AgMgCdAlS₄ (I4̄, no. 82); r2SCAN+rVV10; average volume per atom 22 Å³/atom
LiBiSe₂ (Fd3̄m, no. 227); r2SCAN+rVV10; average volume per atom 24 Å³/atom
CsK3Sn2Cl8 (P1); r2SCAN+rVV10; average volume per atom 31 Å³/atom
HgV₂O₆ (C2/m, no. 12); r2SCAN+D4; average volume per atom 12 Å³/atom; vs expt.: HgV2O6 (Pbca): volume 11.81 Å³/atom (diffraction)
LiSr₂Mg₂AlN₄ (P1, no. 1); r2SCAN meta-GGA; average volume per atom 14 Å³/atom
K₃NaZn₁₂O₁₄ (Pm, no. 6); r2SCAN+rVV10; average volume per atom 13 Å³/atom
YIn2O2 (P-3m1); r2SCAN meta-GGA; average volume per atom 20 Å³/atom
ScHf₃C₄ (C2/m, no. 12); r2SCAN meta-GGA; average volume per atom 13 Å³/atom
TaMoSi₂N₅ (R3m, no. 160); r2SCAN meta-GGA; average volume per atom 11 Å³/atom
Cs₂Mg₂SiSe (Pmma, no. 51); r2SCAN+rVV10; average volume per atom 31 Å³/atom
Zr₄TlC₂ (P6₃/mmc, no. 194); r2SCAN meta-GGA; average volume per atom 18 Å³/atom
NaHf₈BeTe₄ (I4̄, no. 82); r2SCAN+rVV10; average volume per atom 25 Å³/atom
Ga₁₅BiAs₁₆ (I4̄3m, no. 217); r2SCAN meta-GGA; average volume per atom 24 Å³/atom
BaAgScSeS₂ (P2₁/m, no. 11); r2SCAN meta-GGA; average volume per atom 24 Å³/atom
KS₉ (P2₁, no. 4); r2SCAN+rVV10; average volume per atom 28 Å³/atom
NaY6Zr2N9 (R3m); r2SCAN meta-GGA; average volume per atom 14 Å³/atom
Pr12Ni5Tl (Immm); r2SCAN meta-GGA; average volume per atom 28 Å³/atom
TiTcGe (P-62m); r2SCAN meta-GGA; average volume per atom 15 Å³/atom
Co5SiB2 (I4/mcm); r2SCAN meta-GGA; average volume per atom 9 Å³/atom
ZnAl₂SnP₄ (I4̄2m, no. 121); r2SCAN meta-GGA; average volume per atom 22 Å³/atom
Sc₂Ti₅Al₁₃ (P4/mmm, no. 123); r2SCAN meta-GGA; average volume per atom 16 Å³/atom
Ac₂TeSe₂ (I4̄2d, no. 122); r2SCAN meta-GGA; average volume per atom 33 Å³/atom
SrCeGd₁₁Cu₃O₂₄ (P1̄, no. 2); HSE06 hybrid DFT; average volume per atom 14 Å³/atom
L21 YAu₂In; r2SCAN meta-GGA; average volume per atom 21 Å³/atom; vs expt.: volume 20.47 Å³/atom (diffraction)
Ta₃WS₈ (Ama2, no. 40); r2SCAN+rVV10; average volume per atom 19 Å³/atom
Zr4Ti3Ge2C6 (P63/mmc); DFT (PBEsol); average volume per atom 13 Å³/atom
TiTa₅Re₁₀N₂₄ (C2, no. 5); r2SCAN meta-GGA; average volume per atom 11 Å³/atom
Mg2WMoN4 (Pmmn); r2SCAN meta-GGA; average volume per atom 10 Å³/atom
CaSn₂Te₃ (P4/mmm, no. 123); r2SCAN meta-GGA; average volume per atom 33 Å³/atom
La₄CoNi₁₆Ru₃ (P6̄, no. 174); r2SCAN meta-GGA; average volume per atom 15 Å³/atom
Ti₃Sn₃Os₂O₁₆ (Pmm2, no. 25); r2SCAN+rVV10; average volume per atom 11 Å³/atom
Cr7Se12 (C2/m); r2SCAN meta-GGA; average volume per atom 22 Å³/atom